formula  symmetry  system  lab value  method  remark  result
ScZnTlC2  P-4m2  -  -  PET-OMAD-S (machine-learned potential)  -  cell volume per atom 16.2 Å³/atom
In4P3Sb  Cm  -  -  PBEsol  -  ρ_calc 5.089 g/cc; mean nearest-neighbour distance 2.573 Å; cell parameter a 14.16 Å; unit-cell edge length b 4.263 Å; c lattice constant 7.399 Å; lattice angle β of the conventional cell 100.0 deg
Bi2GeSeTe3  No. 44  -  -  PBEsol  -  formation energy per atom -0.08 eV/atom
Ge2Sb2Te5  No. 8  -  Ge2Sb2Te5 (layered tetradymite-like, P-3m1): formation enthalpy -96.16 kJ/mol (298 K, silver-saturated, extrapolated from 455-505 K, EMF of galvanic cells)  PET-OMAD-S (machine-learned potential)  -  formation energy per atom -0.07 eV/atom
B3 OZn  -  -  OZn (P63mc): volume 11.90 Å³/atom (293 K, diffraction)  r2SCAN  -  cell volume per atom 11.9 Å³/atom
yttrium nickel boride Y3Ni13B2  No. 191  at 3 GPa  Y3Ni13B2 (phase not stated) at ambient pressure: saturation moment per atom 0.0139 μB (5 K, in 5 T, weak ferromagnetism)  r2SCAN  -  total magnetic moment per atom 0.09 Bohr magnetons per atom
vanadium nickel silicide VNiSi  No. 216  -  -  PBE  -  mean density of states in a window of roughly ±0.2 eV centred on E_F 1.302 states/eV per atom; average v_F 1.438 10⁵ m/s; spin polarisation in the vicinity of the Fermi level 80.14 %; maximum atom-resolved spin moment 0.713 μB
AlAsBiGa  No. 24  on the lattice of GaAlAsSb  -  HSE06  -  calculated energy band gap 0.89 eV
hafnium vanadium selenide HfVSe4  No. 7  -0.75% biaxial strain in the (001) plane  -  PBEsol  -  mean density of states in a window of roughly ±0.4 eV centred on E_F 0.441 states/eV per atom; spin polarisation in the vicinity of the Fermi level 69.43 %; maximum atom-resolved spin moment 1.300 μB; strain energy 1.021 meV/atom; mean biaxial stress (tension positive) -0.981 GPa
CN3Zr6  No. 146  -1.5% biaxial strain in the (0001) plane  -  r2SCAN  -  perpendicular strain ε_⊥ along the (0001) normal 0.978 %
BiSbTe3  -  sheet, +3.2% biaxial strain in its plane  -  PBE+D3(BJ)  -  ionisation energy 5.31 eV
half-Heusler BiDyPt  -  -  -  MACE-MPA-0 (machine-learned potential)  -  longitudinal acoustic velocity (polycrystalline average) 3.369 km s⁻¹; speed of sound (shear waves, polycrystal) 1.699 km s⁻¹; Debye temperature Θ_D from the average sound velocity 193.2 K
B1 CsH  -  -  -  r2SCAN  -  effective mass of electrons 0.47 m_0
D022 VAl3  I4/mmm  -  -  PBEsol  -  calculated energy band gap 0.00 eV
tin molybdenum sulfide SnMoS4  No. 8  -4.5% biaxial strain in the (100) plane  -  revPBE  -  calculated energy band gap 0.00 eV
indium aluminum oxide InAlO3  No. 146  +0.75% biaxial strain in the (0001) plane  -  GLLB-SC  doubtful  m_h* (harmonic average over directions) 2.777 m_0
CaFeO6SrTa  No. 216  -  -  PBEsol  -  ρ_calc 6.286 g/cc; mean nearest-neighbour distance 2.129 Å; cell parameter a 7.865 Å; ⟨d⟩ from the Ta site to its 6 NNs 1.967 Å
ZrTi3O8  Cmmm  -  -  rigid-ion Morse (force field)  without LO-TO splitting  ω_max(Γ) 918 cm-1
Ge3Pt4Si3  No. 187  -  -  vdW-DF-C09  doubtful: it includes the strain energy of another functional's geometry  formation energy per atom -0.38 eV/atom
SrTiO3  R3m  -  SrTiO3 (perovskite, Pm-3m): formation enthalpy -1653 kJ/mol (galvanic cell measurements)  PBEsol  -  formation energy per atom -3.24 eV/atom
manganese tungsten oxide Mn2WO6  No. 64  -  -  PBE+U  -  maximum atom-resolved spin moment 4.160 μB
Mg2AuIn intermetallic  No. 25  -2% biaxial strain in the (010) plane  -  WC  -  mean density of states in a window of roughly ±0.2 eV centred on E_F 0.305 states/eV per atom; average v_F 10.16 10⁵ m/s
In3GaSe3S  P3m1  -2% biaxial strain in the (0001) plane  -  rVV10  -  m_h* (harmonic average over directions) 0.141 m_0; strain energy 5.751 meV/atom; mean biaxial stress (tension positive) -1.692 GPa
Ga6Se5S  -  sheet  -  PBEsol  doubtful  ionisation energy 5.93 eV
aluminum indium gallium nitride Al2InGa3N6  No. 157  -  -  HSE06@PBE  -  calculated minimum direct energy gap 3.350 eV
LiCo2GaO4  C2/m  +1% biaxial strain in the (001) plane  -  PBEsol  -  cell parameter a 11.11 Å; unit-cell edge length b 2.855 Å; c lattice constant 5.022 Å; ρ_calc 5.629 g/cc; mean nearest-neighbour distance 1.938 Å; shortest Li–neighbor distance in the first coordination shell 2.023 Å
SrZn3O4  R-3m  -  -  SevenNet-l3i5+D3(BJ) (machine-learned potential)  -  shear modulus (VRH average) 42.76 GPa; Hill-averaged Young's modulus 116.5 GPa; C11 198.2 GPa; C12 123.3 GPa; C13 96.95 GPa; C33 234.9 GPa
AgCu3Ni2Sn2 intermetallic  No. 6  +2% biaxial strain in the (001) plane, other dimensions held  -  PBEsol  -  calculated energy band gap 0.00 eV
α-MoSi2  I4/mmm  +1% biaxial strain in the (110) plane  -  AM05  -  calculated energy band gap 0.00 eV
Ta2WGe6  C222  -3% uniaxial strain along [100]  -  rSCAN  -  mean density of states in a window of roughly ±0.2 eV centred on E_F 0.279 states/eV per atom
molybdenum rhenium selenide MoReSe4  No. 187  -  -  r2SCAN+rVV10  -  mean density of states in a window of roughly ±0.2 eV centred on E_F 0.372 states/eV per atom; spin polarisation in the vicinity of the Fermi level 78.83 %; maximum atom-resolved spin moment 0.921 μB
3C-SiC  F-43m  -  volume 10.35 Å³/atom (diffraction)  LDA  -  cell volume per atom 10.1 Å³/atom